Simulation summary

DFT (r2SCAN) run on orthorhombic Pb3HfNb2O9 (Cmmm) finished: average volume per atom = 14 Å³/atom
SevenNet-l3i5 (machine-learned potential) run on tetragonal CuMnSb (I-4m2) finished: enthalpy of formation = 0.1 eV/atom
MACE-MPA-0 (machine-learned potential) run on hcp hafnium (P6_3/mmc) finished: average volume per atom = 22 Å³/atom [experimental value: volume 22.35 Å³/atom (diffraction)]
DFT (r2SCAN) run on tetragonal YPd3Ge (P4mm), (001) in-plane biaxial strain of +3% finished: average volume per atom = 19 Å³/atom
DFT (LDA) run on trigonal Sn3S5Se (P3m1) finished: electron band mass = 0.34 mₑ
revPBE run on rhombohedral Hg2SeTe (R-3m), under 0.5 GPa pressure finished: electronic DOS in a window of about ±0.2 eV centered on the Fermi energy = 0.594 states/eV per atom, mean magnitude of the group velocity on the Fermi surface = 6.075 10⁵ m/s
rev-vdW-DF2 run on SnGeBi2Te5 (R3m) finished: a = 4.351 angstrom, lattice parameter c = 54.49 angstrom, mass density = 6.956 g/cc, mean nearest-neighbour (NN) spacing = 3.031 angstrom
DFT-PBEsol run on monoclinic InGa5N6 (Cm), [001] axis strained uniaxially by +3% finished: hole effective mass (harmonic mean over directions) = 0.362 mₑ, elastic strain energy = 10.04 meV per atom, applied uniaxial stress (σ > 0 for tension) = 9.102 GPa
DFT (LDA) run on monoclinic Mg3CuO4 (P2/m) (remark: doubtful: it includes the strain energy of another functional's geometry) finished: enthalpy of formation = -2.3 eV/atom
PET-OMat-S (machine-learned potential) run on hexagonal TiMoN2 (P-6) finished: lowest optical phonon frequency at Γ (imaginary shown as negative) = 203.8 cm^-1
DFT-PBEsol run on tetragonal TiAlC2 (P4/mmm) finished: mass density = 4.178 g/cc, mean nearest-neighbour (NN) spacing = 2.137 angstrom, a = 3.023 angstrom, lattice parameter c = 4.301 angstrom, average distance from the Al site to its 6 nearest neighbors = 2.142 angstrom
RPBE run on tetragonal Ba8Sb4OH2 (I4/mmm) finished: calculated direct gap E_g,dir = 0.909 eV
LAK run on trigonal GaAlCO (P3m1), [0001] axis strained uniaxially by +3.6% finished: electronic DOS in a window of about ±0.2 eV centered on the Fermi energy = 0.054 states/eV per atom
DFT-PBE run on InSbTe3, free-standing 2D crystal, biaxial in-plane strain ε = +3% finished: elastic strain energy = 10.97 meV per atom, average in-plane stress (tensile positive) = 1.892 N/m
DFT-PBEsol run on GeHf5N8 (Pm) finished: calculated direct gap E_g,dir = 1.317 eV
DFT-PBE run on hexagonal TaNbN2 (P-6), [0001] axis strained uniaxially by -3% finished: a = 5.268 angstrom, lattice parameter c = 5.663 angstrom, mass density = 11.05 g/cc, mean nearest-neighbour (NN) spacing = 2.086 angstrom, shortest Ta–neighbor distance in the first coordination shell = 2.050 angstrom, d_max from Ta to its first coordination shell = 2.150 angstrom
rSCAN run on tetragonal Al4P3As (I-42m), +1% biaxial (001) strain at constant perpendicular cell length finished: hole effective mass (harmonic mean over directions) = 0.388 mₑ, elastic strain energy = 2.447 meV per atom, mean biaxial stress (tension positive) = 1.894 GPa
PET-OMAD-S (machine-learned potential) run on Ru5Rh (Pmm2), +1.5% uniaxial strain along [100] finished: elastic strain energy = 4.236 meV per atom, applied uniaxial stress (σ > 0 for tension) = 6.739 GPa
DFT-PBEsol run on trigonal PbTi2SiO8 (P3m1), under 1 GPa pressure (remark: doubtful) finished: hole effective mass (harmonic mean over directions) = 2.551 mₑ
DFT-PBE run on trigonal InBPAs (P3m1) finished: electronic DOS in a window of about ±0.4 eV centered on the Fermi energy = 0.383 states/eV per atom
DFT (LDA) run on rhombohedral InGaAl2O6 (R3), [11-20] axis strained uniaxially by -3% finished: calculated direct gap E_g,dir = 3.030 eV
hybrid DFT (HSE06) run on FeSi-type osmium monosilicide finished: calculated energy band gap = 1.1 eV [experimental value: band gap 0.34 eV (direct)]
DFT-PBEsol run on monoclinic SbGaNP (Pm) finished: a = 5.979 angstrom, unit-cell edge length b = 3.549 angstrom, lattice parameter c = 7.001 angstrom, mass density = 5.299 g/cc, mean nearest-neighbour (NN) spacing = 2.123 angstrom, ∠(a, c) of the conventional cell = 93.97 °
PET-OMat-S (machine-learned potential) run on rhombohedral Mn2FeTe3 (R-3c), (0001) in-plane biaxial strain of +1.5% finished: average volume per atom = 22 Å³/atom